First-principles data

tetragonal In4AlPAs4 (I-4m2) by r2SCAN+D3(BJ)-ATM => mean atomic volume 26.4 A^3/atom
monoclinic CdZn2SSe2 (Cm) by PET-MAD-S 1.6 (machine-learned potential) => mean atomic volume 23.6 A^3/atom
monoclinic Sc5Fe (C2/m) by PET-OMat-S (machine-learned potential) => mean atomic volume 21.7 A^3/atom
LaGa2Ge2 (P-3m1) by hybrid DFT (HSE06) => mean atomic volume 22.8 A^3/atom
Y8In3GaO2 (Pm) by DFT (r2SCAN) => mean atomic volume 25.9 A^3/atom
orthorhombic Ga5ScN6 (Pmm2) by GFN1-xTB (tight binding) => mean atomic volume 12.3 A^3/atom
monoclinic Hf2Nb4C3 (C2/m) by DFT (PBEsol) => mean atomic volume 14.4 A^3/atom
orthorhombic MnFe5Ni4 (Pmmm) by DFT (r2SCAN) (remark: doubtful) => mean atomic volume 11.6 A^3/atom
L21 ZrNi2Ga by BEEF-vdW => mean atomic volume 14.4 A^3/atom; vs experiment: volume = 14.21 Å³/atom (diffraction)
hexagonal BaAgHgGa3 (P63/mmc) by DFT (PBEsol) => mean atomic volume 21.9 A^3/atom
hexagonal lanthanum trifluoride (P63/mmc) by DFT (PBEsol) => mean atomic volume 13.5 A^3/atom; vs experiment: volume = 13.70 Å³/atom (diffraction)
orthorhombic MnFe3Co (Imm2) by PET-OMat-S (machine-learned potential) => mean atomic volume 11.0 A^3/atom
orthorhombic TiTa6W5 (Immm) by DFT (PBEsol) => mean atomic volume 16.6 A^3/atom
Cs2CeCl6 (Fm-3m) by DFT (r2SCAN) => mean atomic volume 34.1 A^3/atom; vs experiment: Cs2CeCl6 (P-3m1): volume = 32.48 Å³/atom (diffraction)
monoclinic Sr2Sc2Ag2TeSe5 (Cm) by PET-OMat-S+D3(BJ) (machine-learned potential) => mean atomic volume 23.9 A^3/atom
monoclinic Mg2Sn2GeO8 (C2/m) by r2SCAN+rVV10 => mean atomic volume 11.5 A^3/atom
orthorhombic B3AlNAs2P (Amm2) by DFT (r2SCAN) => mean atomic volume 12.7 A^3/atom
orthorhombic TaRhSi (Pnma) by r2SCAN+D3(BJ) => mean atomic volume 14.3 A^3/atom; vs experiment: volume = 14.51 Å³/atom (diffraction)
tetragonal SrCaCuSb (I-4m2) by hybrid DFT (HSE06) => mean atomic volume 28.3 A^3/atom
orthorhombic CaMgSb2 (Pmmn) by DFT (PBEsol) => mean atomic volume 26.6 A^3/atom
tetragonal RbKCa2Sb2 (P4mm) by DFT (r2SCAN) => mean atomic volume 40.3 A^3/atom
orthorhombic monocalcium silicate (Cmcm) by DFT (r2SCAN) => mean atomic volume 9.3 A^3/atom; vs experiment: CaSiO3 (P-1): volume = 13.23 Å³/atom (diffraction)
CaTi2Ga4 (I4/mmm) by DFT (LDA) => mean atomic volume 16.6 A^3/atom
rhombohedral Zr2VSe6 (R-3) by r2SCAN+D3(BJ) => mean atomic volume 23.6 A^3/atom
tetragonal Cs2TcFCl5 (I4mm) by DFT (r2SCAN) => mean atomic volume 29.5 A^3/atom
tetragonal Pb3Sn2SSe4 (I4/mmm) by MACE-MPA-0 (machine-learned potential) => mean atomic volume 28.7 A^3/atom
orthorhombic Y2Au (Pnma) by DFT (r2SCAN) => mean atomic volume 26.4 A^3/atom; vs experiment: volume = 26.05 Å³/atom (293 K, diffraction)
orthorhombic In2SnMoO8 (Cmmm) by DFT (r2SCAN) => mean atomic volume 12.4 A^3/atom
monoclinic Zn5Te3Se2 (C2) by PET-MAD-S 1.6 (machine-learned potential) => mean atomic volume 26.1 A^3/atom
L21 Co2FeSi by DFT (PBEsol) => mean atomic volume 10.7 A^3/atom
hexagonal Ti6PtGe2 (P-62m) by DFT (PBEsol) => mean atomic volume 16.0 A^3/atom
rhombohedral Pb4SnSeTe4 (R-3m) by DFT (r2SCAN) => mean atomic volume 33.2 A^3/atom